Computed values

## titanium cobalt ruthenium germanide Ti2CoRuGe2 (space group Pmc2_1)
mBEEF results
cell volume per atom: 14.1 Å^3/atom

## uranium bismuth telluride UBiTe (space group P4/nmm)
DFT-r2SCAN results
net magnetization: 0.94 Bohr magnetons per atom
experiment: saturation moment per atom = 0.7333 μB (single crystal, along c, 2 K, VSM magnetisation against field)

## BaBe2ZnB2O6F2 (space group P-3), at 4 GPa
SevenNet-l3i5 (machine-learned potential) results
cell volume per atom: 10.0 Å^3/atom

## AsB2Ga2N3 (space group P3m1)
rev-vdW-DF2 results
formation energy per atom: -0.25 eV/atom

## ordered Hg0.5Zn0.5Te (space group P6_3mc)
DFT-r2SCAN results
C33: 83.36 GPa
C44: 16.05 GPa
Hill-averaged Poisson ratio: 0.317
vL (polycrystal): 3.162 km s⁻¹
vt (polycrystal): 1.637 km s⁻¹
Debye temperature (elastic): 172.2 K

## lead lanthanum niobium oxide PbLa2Nb2O9 (space group I4/mmm), keeping the BaLa2Nb2O9 lattice
PBE0 results
calculated Eg (direct): 4.153 eV

## intermetallic InTaNi2 (space group P4/mmm), keeping the AlTaNi2 lattice
PET-OMat-S (machine-learned potential) results
bulk elastic modulus: 274 GPa

## ordered Cs0.5K0.5MgSb0.75As0.25 (space group I4mm)
DFT-r2SCAN results
C13: 11.67 GPa
C33: 21.90 GPa
C44: 6.89 GPa
Hill-averaged Poisson ratio: 0.247
vL (polycrystal): 3.132 km s⁻¹
vt (polycrystal): 1.816 km s⁻¹

## bismuth tin selenide Bi4SnSe4 (space group C2/m)
GFN1-xTB (tight binding) results
cell volume per atom: 28.6 Å^3/atom

## barium iron iridium germanide Ba2FeIr4Ge3 (space group P-4m2)
PBEsol+DMFT results
largest lasting magnetic moment of any d shell in the paramagnetic regime: 2.690 Bohr magnetons
max. d-shell μ_inst: 2.869 Bohr magnetons

## vanadium nickel silicide VNiSi (space group P6_3/mmc)
PBEsol+SOC results
remark: doubtful: it includes the strain energy of another functional's geometry
total-energy difference E − E_Pnma: 82.79 meV/atom

## L12 Ni3Sn (space group Pm-3m), ε_biax = -0.5% in the (001) plane
OFR2 results
average vF: 1.490 10⁵ m/s
elastic strain energy: 0.475 meV/atom
⟨σ∥⟩ (tension positive): -1.438 GPa

## intermetallic Nb4W2CoNi (space group R-3m), ε_biax = -1% in the (0001) plane
DFT-r2SCAN results
net magnetization: 0.32 Bohr magnetons per atom

## rhombohedral sulphur, under 1 GPa
HSE06+D3 results
cell volume per atom: 23.2 Å^3/atom
experiment: S (R-3) at ambient pressure: volume = 24.10 Å³/atom (diffraction)

## intermetallic TaCo2 (space group C2/m)
PET-OMat-S (machine-learned potential) results
Voigt–Reuss–Hill shear modulus: 90.99 GPa
VRH Young's modulus: 240.2 GPa
Hill-averaged Poisson ratio: 0.320
vL (polycrystal): 5.161 km s⁻¹
vt (polycrystal): 2.656 km s⁻¹
Debye temperature (elastic): 378.3 K

## Hf3Co2Pt2Si5 (space group Pmm2)
BEEF-vdW results
cell volume per atom: 16.8 Å^3/atom

## ruthenium aluminum silicide Ru6Al5Si (space group Cmmm)
DFT-PBEsol results
formation energy per atom: -0.68 eV/atom

## intermetallic Ru4Ir5 (space group I4/mmm)
DFT-HSE06 results
C33: 659.3 GPa
C44: 318.7 GPa
Hill-averaged Poisson ratio: 0.218
vL (polycrystal): 6.330 km s⁻¹
vt (polycrystal): 3.802 km s⁻¹
Debye temperature (elastic): 524.1 K

## tetrafluoromethane (space group Cmc2_1), under 2 GPa
PBEsol+D3 results
remark: doubtful
hole eff. mass (directional harmonic avg.): 5.234 m_0

## stibnite (antimony sulfide), shear strain of +1.5% between the [001] and [010] directions
TM results
hole eff. mass (directional harmonic avg.): 0.797 m_0

## intermetallic Co2IrNi (space group P4/mmm)
DFT-HSE06 results
density of electronic states g(E) within roughly 0.2 eV on either side of the Fermi level: 0.360 states/eV per atom
spin polarization near EF: -41.12 %
maximum local spin moment: 2.182 Bohr magnetons

## hafnium magnesium titanium antimonide HfMgTi2Sb2 (space group I4mm)
SevenNet-0 (machine-learned potential) results
formation energy per atom: -0.42 eV/atom

## O12Pb2W2Y2Zn (space group R-3), ε_biax = -0.5% in the (0001) plane
DFT-r2SCAN results
hole eff. mass (directional harmonic avg.): 1.007 m_0
elastic strain energy: 0.665 meV/atom
⟨σ∥⟩ (tension positive): -1.521 GPa

## intermetallic PdTl6 (space group P4/mmm)
HSE12s+SOC results
density of electronic states g(E) within roughly 0.2 eV on either side of the Fermi level: 0.385 states/eV per atom

## strontium magnesium oxide SrMgO4 (space group C2), ε_biax = +0.5% in the (100) plane
DFT-PBEsol results
electron band mass: 1.32 m_0

## BaTi2O5 (space group Pnma), +1.5% biaxial strain in the (100) plane
DFT-PBEsol results
hole eff. mass (directional harmonic avg.): 4.761 m_0
elastic strain energy: 3.501 meV/atom
⟨σ∥⟩ (tension positive): 2.884 GPa

## Sc5FeAg4 (space group P4/mmm)
DFT-PBEsol results
formation energy per atom: -0.27 eV/atom

## lanthanum vanadite (space group Imma)
DFT-HSE06 results
maximum local spin moment: 1.823 Bohr magnetons
experiment: LaVO3 (distorted perovskite, Pnma): ordered moment = 1.3 μB (for V, neutron scattering)

## Ag3PSe4 (space group Pmn2_1)
DFT-HSE06 results
remark: doubtful: this method may have relaxed the cell to another structure than the given one
calculated Eg: 1.36 eV

## lead cadmium sulfide Pb3Cd2S5 (space group R-3m)
MACE-MPA-0 (machine-learned potential) results
cell volume per atom: 24.3 Å^3/atom

## silver thallium zirconium sulfide Ag3TlZrS4 (space group P-43m), ε_biax = -0.5% in the (001) plane
DFT-HSE06 results
cell volume per atom: 27.8 Å^3/atom

## intermetallic TiMn4Mo (space group F-43m)
DFT-PBEsol results
cell volume per atom: 12.1 Å^3/atom